{"formula": "orthorhombic CaSn", "sg": "Cmcm, no. 63", "xc": "PBE", "mean atomic volume [Å3/atom]": 30.8}
{"formula": "rhombohedral Pt₃NiAl₄", "sg": "R3, no. 146", "case": "-1% uniaxial strain along [1-100]", "xc": "PBEsol", "mean atomic volume [Å3/atom]": 13.8}
{"formula": "tetragonal In₄PAs₃", "sg": "I4̄2m, no. 121", "xc": "LDA", "mean atomic volume [Å3/atom]": 27.1}
{"formula": "rock-salt HfN", "sg": "Fm-3m", "case": "+2.4% biaxial strain in the (001) plane", "xc": "PET-OMat-S (machine-learned potential)", "mean atomic volume [Å3/atom]": 12.1, "experiment": "unstrained HfN (Fm-3m): volume = 11.53 Å³/atom (diffraction)"}